Computed values

DFT (PBE) run on BAlSb₂ (R3m, #160) finished: volume = 24.2 A^3/atom
SevenNet-l3i5 (machine-learned potential) run on CoMo₃ (Immm, #71) (remark: not the ground state) finished: volume = 14.7 A^3/atom
DFT (PBEsol) run on SnSi₅Ge₆ (Cm, #8), -0.5% uniaxial strain along [010] finished: volume = 22.4 A^3/atom
DFT (PBEsol) run on CoPdNi₂ (C2/m, #12), -1% uniaxial strain along [100] finished: volume = 11.5 A^3/atom
BLYP run on C16 Zr₂Ni (I4/mcm, #140), +1.6% biaxial strain in the (001) plane finished: volume = 19.4 A^3/atom; vs lab value: unstrained Zr2Ni (I4/mcm): volume 18.32 Å³/atom (diffraction)
BLYP+D3(BJ) run on CuAg7O4 (R-3m), -1% biaxial strain in the (10-10) plane finished: volume = 17.4 A^3/atom
WC run on SiGa (I-4m2, #119) finished: volume = 16.9 A^3/atom
CHGNet 0.3.0 (machine-learned potential) run on MnCoFe₆ (Pmm2, #25), at 12 GPa finished: volume = 9.9 A^3/atom
DFT (PBEsol) run on In₃BN₄ (Pm, #6) finished: volume = 12.7 A^3/atom
SevenNet-0 (machine-learned potential) run on Ti₅Cr₂N₇ (C2/m, #12), C2/m order with 48% unlike pairs finished: volume = 9.4 A^3/atom
DFT (PBEsol) run on In4GaAlN6 (P3m1) finished: volume = 13.9 A^3/atom
PBE+D3 run on rhombohedral antimony triiodide (R-3, #148), +2% biaxial strain in the (0001) plane finished: volume = 41.1 A^3/atom; vs lab value: unstrained SbI3 (R-3): volume 42.20 Å³/atom (diffraction)
rSCAN run on Al₂WMo (C2/m, #12), +2% biaxial strain in the (001) plane finished: volume = 15.6 A^3/atom
PET-OMAD-S (machine-learned potential) run on TlScS₂ (P6₃/mmc, #194) finished: volume = 22.2 A^3/atom
DFT (PBE) run on Fe₂Co₄PbSi (R-3m, #166) finished: volume = 12.7 A^3/atom
SevenNet-l3i5+D3(BJ) (machine-learned potential) run on spinel zirconium(IV) nitride finished: volume = 13.7 A^3/atom; vs lab value: Zr3N4 (I-43d): volume 10.94 Å³/atom (diffraction)
DFT (PBEsol) run on Na₃YCl₆ (sodium yttrium chloride) (R-3, #148) finished: volume = 26.4 A^3/atom; vs lab value: Na3YCl6 (P21/c): volume 25.23 Å³/atom (293 K, diffraction)
rigid-ion Morse (force field) run on Mg₇ZnO₈ (P2/m, #10), at 1.5 GPa finished: volume = 9.4 A^3/atom
MACE-MPA-0 (machine-learned potential) run on ilmenite silver antimonate (R-3, #148) finished: volume = 14.3 A^3/atom; vs lab value: AgSbO3 (Fd-3m): volume 13.44 Å³/atom (298 K, diffraction)
RPBE run on Cs₂HfI₆ (cesium hafnium iodide) (Fm-3m, #225) finished: volume = 56.4 A^3/atom; vs lab value: volume 43.46 Å³/atom (diffraction)
MACE-MPA-0 (machine-learned potential) run on Fe7Co (P-6m2) finished: volume = 11.1 A^3/atom
DFT (PBE) run on Sc₂In₂AlN₅ (R3m, #160) finished: volume = 11.6 A^3/atom
MACE-MPA-0 (machine-learned potential) run on NaCa₂Ta₃O₁₀ (P4/mmm, #123) finished: volume = 14.5 A^3/atom
DFT (r2SCAN) run on Nb (niobium) finished: volume = 18.0 A^3/atom; vs lab value: volume 18.07 Å³/atom (diffraction)